Simulation summary

Tl2LaI5 (P21/m) was studied in r2SCAN+rVV10 (remark: or more), where its effective electron mass m_n* in the direction of largest mass equals 50 m0 and its hole effective mass in the heaviest direction equals 50 m0.

O5Ta2 (P-1, #2) was studied in r²SCAN, where its theoretical smallest direct gap equals 4.06 eV. Measurements on O5Ta2 (Amm2) find a band gap of 4.0 eV (powder, diffuse reflectance).